Simulation summary

- ThMoB4 (thorium molybdenum boride) in Cmmm, orthorhombic: r²SCAN DOS within ~0.4 eV of E_F 0.330 states/eV per atom, polycrystalline shear modulus in the Voigt-Reuss-Hill approximation 193.0 GPa, E_Hill 450.3 GPa, ν (Hill average) 0.166, polycrystalline P-wave velocity 7.308 km s⁻¹, transverse elastic wave velocity in the polycrystal 4.623 km s⁻¹
- HfNbTi2O8 (hafnium niobium titanium oxide) in Cm, monoclinic, (100) in-plane biaxial strain of -1.6%: r²SCAN (remark: doubtful) DOS within ~0.4 eV of E_F 0.305 states/eV per atom
- TiNbSi4 (titanium niobium silicide) in Pmma, orthorhombic: revPBE DOS within ~0.4 eV of E_F 0.363 states/eV per atom
- MgCr6Al2GaAs3 in P-6m2: PBE DOS within ~0.4 eV of E_F 0.718 states/eV per atom
- TiTa3Co8 intermetallic in P-4m2, tetragonal, (001) in-plane biaxial strain of -3%: PBEsol DOS within ~0.4 eV of E_F 1.358 states/eV per atom, spin polarization near the Fermi level -8.71 %, max. atomic spin moment m_s 0.270 Bohr magnetons, mean in-plane normal stress in the tension-positive convention -14.21 GPa
- ordered HfS1.2Se0.4Te0.4 in Cm, monoclinic, uniaxially strained by +2% along [100], zero transverse strain: PBE+D3(BJ) (remark: doubtful) DOS within ~0.4 eV of E_F 0.126 states/eV per atom
- Hf3TaTi2N6 in C2/m, -4.5% biaxial strain in the (001) plane: LDA DOS within ~0.4 eV of E_F 0.366 states/eV per atom
- ordered TiS1.25Se0.75 in P3m1, trigonal, P3m1 chemical order, 25% hetero-pairs: r²SCAN DOS within ~0.4 eV of E_F 0.281 states/eV per atom
- CuAl2-type CrSb2, spin-polarized, FM: PBEsol DOS within ~0.4 eV of E_F 0.674 states/eV per atom, spin polarization near the Fermi level 18.96 %, max. atomic spin moment m_s 1.983 Bohr magnetons [measured: CrSb2 (orthorhombic marcasite, Pnnm): ordered moment = 1.9 μB (for Cr, neutron diffraction)]
- W3VS8 (tungsten vanadium sulfide) in Pmm2, orthorhombic, under uniaxial strain of -1.6% in the [100] direction: LDA DOS within ~0.4 eV of E_F 0.236 states/eV per atom
- Ti2GeSi3 in P2/c, +2% biaxial strain in the (001) plane: PBE DOS within ~0.4 eV of E_F 0.371 states/eV per atom
- Pb2CGe in Cm, monoclinic: PBE DOS within ~0.4 eV of E_F 0.342 states/eV per atom
- TiTaNbAl9 intermetallic in Fmm2, orthorhombic: WC DOS within ~0.4 eV of E_F 0.276 states/eV per atom
- C14 Laves phase TiFe2 in P63/mmc: PBEsol DOS within ~0.4 eV of E_F 1.290 states/eV per atom, spin polarization near the Fermi level -10.44 %, max. atomic spin moment m_s 0.930 Bohr magnetons [measured: ordered moment = 1.4 μB (for Fe, the largest, on the 6h site, at 4 K)]
- TiPt3SSe7 in P3m1, trigonal: r2SCAN+D3(BJ)-ATM DOS within ~0.4 eV of E_F 0.240 states/eV per atom, spin polarization near the Fermi level 19.98 %, max. atomic spin moment m_s 0.155 Bohr magnetons
- Ta3Nb2VN6 in P3, +2.4% biaxial strain in the (0001) plane, other dimensions held: LDA DOS within ~0.4 eV of E_F 0.171 states/eV per atom